Simulation summary

Zr3S3SeTe2 in Cm, (001)-plane biaxial strain: -3% by r2SCAN+D3(BJ) (remark: without LO-TO splitting) -> highest zone-center phonon 353 cm-1
WSSe in C2/m by optPBE-vdW (remark: without LO-TO splitting) -> highest zone-center phonon 352 cm-1 [experiment: WSSe (Janus 2H-type monolayer, P3m1): highest zone-centre phonon = 423 cm⁻¹ (monolayer, 10 K, Raman)]
C2H3AgClN in P21/m, under 6 GPa pressure by r2SCAN+D3(BJ) (remark: without LO-TO splitting) -> highest zone-center phonon 3148 cm-1
InBPAs in Pmm2 by PET-OMat-S (machine-learned potential) (remark: without LO-TO splitting) -> highest zone-center phonon 580 cm-1